Computed values

crystal  space group  case  theory  remark  enthalpy of formation [eV per atom]  observed
SnGeBi$_{2}$Sb$_{2}$Te$_{8}$  Cm, no. 8  -  PET-MAD-S 1.6 (machine-learned potential)  doubtful: it includes the strain energy of another functional's geometry  -0.2  -
NiMn$_{3}$Te$_{4}$  P2/m, no. 10  -  PBE  -  -0.1  -
ordered MgSe$_{0.75}$S$_{0.25}$  Pm-3m, no. 221  -  r2SCAN+D3(BJ)-ATM  -  -1.5  -
Hf2ZrTi2N5  I4/mmm  -  PW91  doubtful: it includes the strain energy of another functional's geometry  -1.9  -
alpha-quartz SiO$_{2}$  P3$_{2}$21, no. 154  -  PBE  doubtful: it includes the strain energy of another functional's geometry  -2.7  formation enthalpy = -910.94 kJ/mol (alpha quartz)
BiY$_{3}$O$_{4}$Cl$_{4}$  -  ultrathin sheet  PBE  doubtful: it includes the strain energy of another functional's geometry  -2.6  -
NbSeTe  P-3m1, no. 164  -  PBE+rVV10L  doubtful: it includes the strain energy of another functional's geometry  -0.6  -
Ni$_{3}$Cs$_{2}$Se$_{4}$  Fmmm, no. 69  -  PBE  -  -0.7  -
Sn3S2Te4  -  sheet  SCAN  doubtful: it includes the strain energy of another functional's geometry  -0.1  -
marcasite-type RuSb$_{2}$  -  -  PBEsol  -  -0.3  formation enthalpy = -50.4 kJ/mol (give or take 0.016, by direct synthesis calorimetry)
Ni$_{7}$PtCo$_{2}$Fe$_{2}$  Pmm2, no. 25  -  PBEsol  -  -0.1  -
ordered Sn$_{0.25}$Ge$_{0.75}$  R3m, no. 160  -  r²SCAN  -  0.1  -
MoZrS$_{4}$  Pmma, no. 51  -  SevenNet-0 (machine-learned potential)  doubtful: it includes the strain energy of another functional's geometry  -1.0  -
alpha-WO$_{3}$  P4/nmm, no. 129  -  PBE  -  -2.2  WO3 (P21/c): formation enthalpy = -844.3 kJ/mol (298 K)
AlTi  P-6m2, no. 187  -  PBE  -  -0.3  AlTi (P4/mmm): formation enthalpy = -72.7 kJ/mol
CdZn$_{3}$Te$_{3}$Se  R3m, no. 160  -  PET-OMAD-S (machine-learned potential)  -  -0.4  -
ordered Sn$_{0.5}$Ge$_{0.5}$O$_{2}$  P2, no. 3  -  PBE  -  -1.4  -
AlB$_{3}$Sb$_{4}$  P-43m, no. 215  -  PBE  -  0.4  -
ilmenite-type LiAsO$_{3}$  -  -  SCAN  -  -1.8  -
PtSSe  P-3m1, no. 164  -  PBE+D3(BJ)  -  -0.4  -
ordered Hf$_{0.25}$Zr$_{0.75}$Si  Pm, no. 6  -  PBE  -  -0.9  -
As1 Br1 Zn2  R3m  2D sheet, 1 layer  PBE+D3(BJ)  -  -0.3  -
Al$_{2}$CuRu  P4/mmm, no. 123  -  MACE-MPA-0 (machine-learned potential)  -  -0.5  -
FeB-type HfSi  Pnma, no. 62  -  r²SCAN  doubtful: it includes the strain energy of another functional's geometry  -0.9  formation enthalpy = -142 kJ/mol (298 K)
Sn$_{2}$GeSeTe$_{2}$  P3m1, no. 156  -  r²SCAN  doubtful: it includes the strain energy of another functional's geometry  -0.2  -
CdMgSSe  P3m1, no. 156  -  WC  doubtful: it includes the strain energy of another functional's geometry  -0.9  -
In4AlGa3Sb8  I-4m2  -  PBEsol  -  -0.1  -
Pb2AlTaO6  Fm-3m  -  r²SCAN  -  -2.4  -
Bi2BrI5  -  sheet  PET-MAD-S 1.6+D3(BJ) (machine-learned potential)  -  -0.8  -
Al$_{3}$Co  R-3m, no. 166  -  PET-OMat-S (machine-learned potential)  -  -0.2  Al3Co (phase not stated): formation enthalpy = -36.4 kcal/mol (298 K)
SnSi2N4  Pm  -  optB86b-vdW  doubtful: it includes the strain energy of another functional's geometry  -0.6  -
ordered FeS$_{0.5}$Te$_{0.5}$  P2$_{1}$/m, no. 11  ultrathin sheet, 1L  LDA  doubtful: it includes the strain energy of another functional's geometry  -0.3  -